{"compound": "AlB2-type ScZn2", "system": "-3% equibiaxial strain in (0001)", "method": "r2SCAN meta-GGA", "lattice constant a [Å]": 4.178, "lattice parameter c [Å]": 3.269, "crystal density [g/cm³]": 5.905, "average nearest-neighbor distance [Å]": 2.579, "shortest Zn nearest-neighbour distance [Å]": 2.412, "distance from Zn to its farthest first-shell neighbor [Å]": 2.412}
{"compound": "HfSnGe2O8", "space_group": "Pmmm", "method": "r2SCAN meta-GGA", "lattice constant a [Å]": 3.045, "unit-cell edge length b [Å]": 6.465, "lattice parameter c [Å]": 6.594, "crystal density [g/cm³]": 7.298, "average nearest-neighbor distance [Å]": 1.926}
{"compound": "AgBiOSe", "space_group": "P4/nmm", "method": "HSE06 hybrid DFT", "lattice constant a [Å]": 3.994, "lattice parameter c [Å]": 9.512, "crystal density [g/cm³]": 9.014, "average nearest-neighbor distance [Å]": 2.555, "shortest Bi nearest-neighbour distance [Å]": 2.338, "distance from Bi to its farthest first-shell neighbor [Å]": 2.338}
{"compound": "RbBrF2", "space_group": "P6_3/mmc", "system": "+1% equibiaxial strain in (0001)", "method": "HSE06 hybrid DFT", "lattice constant a [Å]": 4.638, "lattice parameter c [Å]": 12.13, "crystal density [g/cm³]": 2.990, "average nearest-neighbor distance [Å]": 2.191, "shortest Br nearest-neighbour distance [Å]": 1.959, "distance from Br to its farthest first-shell neighbor [Å]": 1.959}
{"compound": "Rb2KTlI4", "space_group": "P2/m", "method": "HSE06 hybrid DFT", "lattice constant a [Å]": 8.923, "unit-cell edge length b [Å]": 5.151, "lattice parameter c [Å]": 8.927, "crystal density [g/cm³]": 3.957, "average nearest-neighbor distance [Å]": 3.616, "lattice angle β of the conventional cell [degrees]": 109.4}
{"compound": "HfSnO4", "space_group": "I-4m2", "method": "r2SCAN meta-GGA", "lattice constant a [Å]": 3.959, "lattice parameter c [Å]": 10.58, "crystal density [g/cm³]": 7.230, "average nearest-neighbor distance [Å]": 2.048, "shortest Hf nearest-neighbour distance [Å]": 2.052, "distance from Hf to its farthest first-shell neighbor [Å]": 2.132}
{"compound": "LaYO3 (lanthanum yttrium oxide)", "space_group": "R-3", "method": "r2SCAN meta-GGA", "lattice constant a [Å]": 5.987, "lattice parameter c [Å]": 15.51, "crystal density [g/cm³]": 5.708, "average nearest-neighbor distance [Å]": 2.280}
{"compound": "MgZnPt2O6", "space_group": "R3", "method": "r2SCAN meta-GGA", "lattice constant a [Å]": 5.183, "lattice parameter c [Å]": 13.61, "crystal density [g/cm³]": 9.062, "average nearest-neighbor distance [Å]": 1.998}
{"compound": "hexagonal Ga2S3", "space_group": "P61", "system": "-1% biaxial strain in the (0001) plane", "experimental value": "unstrained Ga2S3 (Cc): density 3.65 g/cm³ (298 K); unstrained Ga2S3 (P61): a = 6.385, c = 18.04 Å (diffraction structure determination)", "method": "r2SCAN meta-GGA", "lattice constant a [Å]": 6.412, "lattice parameter c [Å]": 18.20, "crystal density [g/cm³]": 3.622, "out-of-plane strain ε⊥ for the (0001) orientation [%]": 0.334}
{"compound": "SnCu", "space_group": "Cmcm", "method": "r2SCAN meta-GGA", "lattice constant a [Å]": 3.833, "unit-cell edge length b [Å]": 9.308, "lattice parameter c [Å]": 4.080, "crystal density [g/cm³]": 8.318, "average nearest-neighbor distance [Å]": 2.573}
{"compound": "MnFe3Al2", "space_group": "Cmmm", "method": "DFT (PBEsol)", "lattice constant a [Å]": 3.991, "unit-cell edge length b [Å]": 11.91, "lattice parameter c [Å]": 2.789, "crystal density [g/cm³]": 6.924, "average nearest-neighbor distance [Å]": 2.397, "average distance between Mn and its 8 nearest neighbours [Å]": 2.402}
{"compound": "CaZnCdGaAl", "space_group": "C2", "method": "r2SCAN meta-GGA", "lattice constant a [Å]": 5.876, "unit-cell edge length b [Å]": 11.90, "lattice parameter c [Å]": 4.127, "crystal density [g/cm³]": 5.085, "average nearest-neighbor distance [Å]": 2.706, "average distance between Zn and its 5 nearest neighbours [Å]": 2.714}